First-principles data

rhombohedral PtNi3 [R-3m], ferromagnetic (11-20) planes stacked antiferromagnetically by PBEsol (remark: doubtful) → density of states N(E) averaged over approximately E_F ± 0.4 eV 1.967 states/eV per atom
orthorhombic GeSiO4 [Cmmm], +2% uniaxial deformation along [010] by PET-MAD-S 1.6 (machine-learned potential) → strain energy 5.142 meV/atom, uniaxial stress (tension positive) 9.282 GPa
tetragonal ZrS2 [I41/amd] by LDA (remark: doubtful: it includes the strain energy of another functional's geometry) → ΔE relative to P21/c 104.8 meV/atom
monoclinic Al8C3Ge3 [C2/m] by PET-OMat-S (machine-learned potential) → atomic volume 16 A^3/atom
cubic Al3InN4 [Pm-3m] by PBEsol (remark: doubtful) → hole effective mass (harmonic mean over directions) 0.400 mₑ
NaBiZr2O6 [R3], +1% biaxial strain in the (10-10) plane by r2SCAN → unit cell dimension c 14.55 angstrom, crystallographic density D_x 6.122 g/cm3, nearest-neighbor distance averaged over all atoms 2.116 angstrom, shortest Zr–neighbor distance in the first coordination shell 2.021 angstrom, distance from Zr to its farthest first-shell neighbor 2.237 angstrom, perpendicular strain ε_⊥ along the (10-10) normal -0.658 %
In3GaP2As2 [P-4m2], +4.5% shear strain between [100] and [001] by PBE → nearest-neighbor distance averaged over all atoms 2.544 angstrom, shortest P–neighbor distance in the first coordination shell 2.565 angstrom, distance from P to its farthest first-shell neighbor 2.605 angstrom
ZrTi4N5 [I4/m] by PBE → atomic volume 10 A^3/atom
cubic LiCu [Pm-3m] by SevenNet-0 (machine-learned potential) → formation energy 0.0 eV/atom
tetragonal CdSnO2 [I4mm] by PBE+D3(BJ) (remark: without LO-TO splitting) → highest Γ-point phonon frequency 502 cm-1
LiMgSb [P4/nmm] by optB88-vdW → density of states N(E) averaged over approximately E_F ± 0.2 eV 0.182 states/eV per atom, G_H 26.27 GPa, isotropic Young's modulus in the Voigt–Reuss–Hill (VRH) scheme 64.46 GPa, C11 78.55 GPa, C12 24.79 GPa, C13 20.90 GPa
Cs2TaNbO6 [Pmm2] by SCAN (remark: doubtful: it includes the strain energy of another functional's geometry) → formation energy -2.8 eV/atom
H2InTiO4 [Pm] by MACE-MPA-0 (machine-learned potential) (remark: without LO-TO splitting) → highest Γ-point phonon frequency 2963 cm-1
rhombohedral SrZrO3 [R3m] by PBE → calculated band-gap energy 3.5 eV
rhombohedral BaSrF2Cl2 [R-3m] by PET-MAD-S 1.6 (machine-learned potential) (remark: without LO-TO splitting) → highest Γ-point phonon frequency 247 cm-1
tetragonal NbP [I41md], +3% equibiaxial strain in (001), other strain components zero by PBE → strain energy 38.69 meV/atom, average in-plane stress (tensile positive) 12.33 GPa
monoclinic Zn6WTeN8 [Pm], -2.4% uniaxial deformation along [001] by PBE → strain energy 4.036 meV/atom, uniaxial stress (tension positive) -4.126 GPa
hexagonal Ru3Ni [P-6m2] by PET-OMat-S (machine-learned potential) → formation energy 0.1 eV/atom
Li4MgGeO4 [C2/m] by PBEsol → shortest Li–neighbor distance in the first coordination shell 1.912 angstrom, distance from Li to its farthest first-shell neighbor 2.200 angstrom
orthorhombic YCuOS [Pmm2], +1.6% (001) biaxial strain by PBEsol (remark: without LO-TO splitting) → highest Γ-point phonon frequency 442 cm-1
MoO3, ultrathin sheet, under an in-plane biaxial strain of +0.5% by PET-MAD-S 1.6 (machine-learned potential) → strain energy 0.414 meV/atom, mean normal membrane stress (tension positive) 0.731 N/m
orthorhombic Al2B2N3P [Pmm2], under 2 GPa by LDA → hole effective mass (harmonic mean over directions) 0.837 mₑ
monoclinic La3LuO6 [Cm] by BLYP+D3(BJ)-ATM (remark: doubtful) → average electron effective mass 2.32 mₑ
orthorhombic HfNb3O8 [Cmmm] by PBE → calculated band-gap energy 0.0 eV
cation-ordered wurtzite Zn3WN4, -3.6% equibiaxial strain in (100), other strain components zero by PBE0@PBE → calculated band-gap energy 4.9 eV [observed: unstrained Zn3WN4 (Pmn21): band gap = 4.0 eV (powder, diffuse reflectance)]
monoclinic ZrTa3Si4 [Pm] by RPBE → density of states N(E) averaged over approximately E_F ± 0.2 eV 0.532 states/eV per atom
triclinic YScIn2N4 [P1] by SevenNet-l3i5 (machine-learned potential) → formation energy -0.8 eV/atom
tetragonal Sc2Ru3Cu3C2 [P-4m2] by PBE → atomic volume 13 A^3/atom
Mo2SeTe3 [P3m1] by PBE → average electron effective mass 0.48 mₑ
hexagonal CeAuSn [P63mc], -1% uniaxial deformation along [0001] by PET-OMat-S (machine-learned potential) → atomic volume 25 A^3/atom [observed: unstrained CeAuSn (P63mc): volume = 24.89 Å³/atom (diffraction)]
hexagonal TaW2N3 [P-62c] by MACE-MPA-0 (machine-learned potential) → G_H 164.1 GPa, isotropic Young's modulus in the Voigt–Reuss–Hill (VRH) scheme 437.9 GPa, C11 688.2 GPa, C12 369.5 GPa, C13 270.7 GPa, C33 765.2 GPa
monoclinic HfTiO4 [C2], -1% (001) biaxial strain by optB88-vdW → strain energy 1.976 meV/atom, average in-plane stress (tensile positive) -2.074 GPa